DFT results

Task: estimate the PBEsol result for Ta2NbVO10 (No. 6).
Answer: hole mass (harmonic mean over directions) 2.414 m_e

Q: What does revPBE+D3(BJ) give for GaAl2BN4 (No. 6)?
A: The hole mass (harmonic mean over directions) is 0.608 m_e.

Q: What does RPBE give for RbAu3S2 (No. 12) (remark: doubtful)?
A: The hole mass (harmonic mean over directions) is 1.443 m_e.

Q: What does revTPSS give for HfZrO4 (No. 115) (remark: doubtful)?
A: The hole mass (harmonic mean over directions) is 1.540 m_e.

Task: estimate the PBE result for ScTaO4 (Cmmm).
Answer: hole mass (harmonic mean over directions) 2.138 m_e

Q: What does PBEsol give for ScGaO3 (No. 15)?
A: The hole mass (harmonic mean over directions) is 2.440 m_e.

Q: What does RPBE give for NaYS2 (No. 166)?
A: The hole mass (harmonic mean over directions) is 0.612 m_e.

Q: What does PBE give for Na4Au2SbAs (Amm2) (+0.75% biaxial strain in the (100) plane)?
A: The hole mass (harmonic mean over directions) is 0.306 m_e, the energy relative to the unstrained cell is 0.382 meV/atom and the mean in-plane stress, positive in tension is 0.386 GPa.

Q: What does PBEsol give for Hf3ZrO8 (Amm2) (+2.25% shear strain between [010] and [100]) (remark: doubtful)?
A: The hole mass (harmonic mean over directions) is 1.206 m_e.

Q: What does LDA give for NaGaSe2 (No. 140)?
A: The hole mass (harmonic mean over directions) is 0.600 m_e.

Task: estimate the PBE+D4 result for Zn4Se2STe (No. 6) (+0.75% (010) biaxial strain).
Answer: hole mass (harmonic mean over directions) 0.239 m_e

Task: estimate the PBEsol result for NaZnF3 (Pnma) (-3% biaxial strain in the (001) plane) (remark: doubtful).
Answer: hole mass (harmonic mean over directions) 1.696 m_e

Task: estimate the PBE result for CsCuO2 (No. 63) (-1.5% (001) biaxial strain) (remark: doubtful).
Answer: hole mass (harmonic mean over directions) 3.276 m_e

Task: estimate the GFN1-xTB (tight binding) result for Mo4SeS7 (No. 8) (+1.5% (001) biaxial strain) (remark: doubtful: it relaxed to a cell whose proportions differ from the given one's by over 8%).
Answer: hole mass (harmonic mean over directions) 1.263 m_e, energy relative to the unstrained cell 2.312 meV/atom and mean in-plane stress, positive in tension 1.288 GPa

Q: What does PBE give for BaS2 (No. 15) (shear strain of +6.75% between the [100] and [010] directions) (remark: doubtful)?
A: The hole mass (harmonic mean over directions) is 1.452 m_e.

Q: What does mBJ give for In2GaAl2Sb5 (Cm)?
A: The hole mass (harmonic mean over directions) is 0.132 m_e.

Task: estimate the PBE result for delafossite CuAlO2 (No. 166) (remark: doubtful).
Answer: hole mass (harmonic mean over directions) 1.469 m_e
Experiment gives it a hole mass of 0.9 m_e (delafossite 3R, single crystal, in the basal plane, 300 K, ARPES).

Task: estimate the PBE result for tetragonal CsPbI3 (-1% (001) biaxial strain).
Answer: hole mass (harmonic mean over directions) 0.243 m_e, energy relative to the unstrained cell 0.907 meV/atom and mean in-plane stress, positive in tension -0.283 GPa

Task: estimate the PBE result for inverse spinel Cd2SnO4 (No. 74) (remark: doubtful: the gap is so narrow that the bands may be inverted).
Answer: hole mass (harmonic mean over directions) 3.517 m_e

Q: What does r2SCAN give for HfGeSiO6 (No. 3) (remark: doubtful)?
A: The hole mass (harmonic mean over directions) is 2.587 m_e.

Task: estimate the r2SCAN result for Zn4S3Se (Pm) (-0.75% uniaxial strain along [001]).
Answer: hole mass (harmonic mean over directions) 0.436 m_e, energy relative to the unstrained cell 0.369 meV/atom and uniaxial stress, positive in tension -0.713 GPa

Q: What does PBE give for 8H-SiC (No. 186) (+1.6% strain along the [1-100] axis, no transverse cell relaxation)?
A: The hole mass (harmonic mean over directions) is 0.565 m_e, the energy relative to the unstrained cell is 3.912 meV/atom and the uniaxial stress, positive in tension is 7.477 GPa.
When unstrained SiC (α, P63mc) is measured, the hole mass is 1 m_e (weighted average).

Task: estimate the PBEsol result for ZrGeO4 (No. 65).
Answer: hole mass (harmonic mean over directions) 1.697 m_e, shear modulus (Hill average) 107.0 GPa, Young's modulus (Hill average) 275.9 GPa, Poisson's ratio (Hill average) 0.289 and longitudinal speed of sound in a polycrystal 7.977 km/s

Task: estimate the LDA result for Sr2TiSnO6 (No. 99) (+0.75% (001) biaxial strain) (remark: doubtful).
Answer: hole mass (harmonic mean over directions) 1.081 m_e